{"formula": "NdFe3(BO3)4", "sg": "R32", "xc": "r²SCAN+U", "remark": "4f moments left out", "largest atomic magnetic moment [μB]": 4.03, "μ_0M_s [T]": 0.00, "FM stabilisation energy against the most favourable competing order [meV per magnetic atom]": -20}
{"formula": "kesterite copper magnesium tin selenide", "xc": "DFT (r2SCAN)", "lattice thermal conductivity along the a axis at 300 K from the Boltzmann transport equation with r2SCAN [W/m-K]": 4.47, "lattice thermal conductivity along the b axis at 300 K (BTE, r2SCAN) [W/m-K]": 4.47, "c-axis lattice thermal conductivity at 300 K from the Boltzmann transport equation with r2SCAN [W/m-K]": 4.71, "thermal-conductivity-weighted median phonon mean free path at 300 K from r2SCAN BTE calculations [nm]": 174.6, "average lattice thermal conductivity κ_L at 300 K without isotope scattering (Boltzmann transport equation, r2SCAN) [W/m-K]": 4.59, "four-phonon scattering rate of heat-carrying phonons normalized to their total rate at 300 K (Boltzmann equation, r2SCAN functional) [%]": 15.5}
{"formula": "tetragonal Cd₄MgO₅", "sg": "No. 82", "xc": "DFT (r2SCAN)", "average volume per atom [A^3/atom]": 15.3}
{"formula": "orthorhombic OsCs₂O₅", "sg": "No. 42", "xc": "DFT (r2SCAN)", "average volume per atom [A^3/atom]": 24.2}
{"formula": "moncheite (platinum ditelluride)", "xc": "r²SCAN, from the Fermi surface", "average Drude plasma frequency calculated with r2SCAN [eV]": 4.34, "experiment": "plasma energy 3.43 eV (in the basal plane, 10 K, Drude-Lorentz fit to infrared conductivity)"}
{"formula": "cubic CdPtY₄", "sg": "No. 216", "xc": "DFT (r2SCAN)", "modulus of elasticity in shear [GPa]": 27, "elastic modulus [GPa]": 71}
{"formula": "VIrBe4", "sg": "P63mc", "case": "(0001) surface", "xc": "DFT (r2SCAN)", "surface energy per unit area [J/m^2]": 2.62}
{"formula": "stannite InZn₂CuS₄", "sg": "No. 121", "xc": "perturbation theory (r²SCAN)", "ε_∞ used in AMSET": 6.6}
{"formula": "NdFe2Ge2", "sg": "I4/mmm", "xc": "r²SCAN+DMFT at 600 K with a fixed double counting, paramagnetic, with an assumed rate for phonons", "ρ(T = 600 K) calculated within DMFT [μΩ cm]": 171}
{"formula": "orthorhombic AlScGe", "sg": "No. 63", "xc": "DFT (r2SCAN)", "total magnetic moment per atom [μ_B/atom]": 0.00}
{"formula": "monoclinic Co₃CrAs₄", "sg": "No. 6", "xc": "DFT (r2SCAN)", "theoretical density [g/cm^3]": 7.76, "energy of cohesion [eV per atom]": 3.84}
{"formula": "Mg2Sn2SbP3", "sg": "C2", "xc": "hybrid DFT (HSE06)", "theoretical smallest direct gap [eV]": 1.54}